α-MgCl2 (space group R-3m), +3% biaxial strain in the (0001) plane by PBEsol+D3(BJ) -> cell volume per atom 21.7 Å3/atom; vs experiment: unstrained MgCl2 (R-3m): volume = 21.88 Å³/atom (diffraction)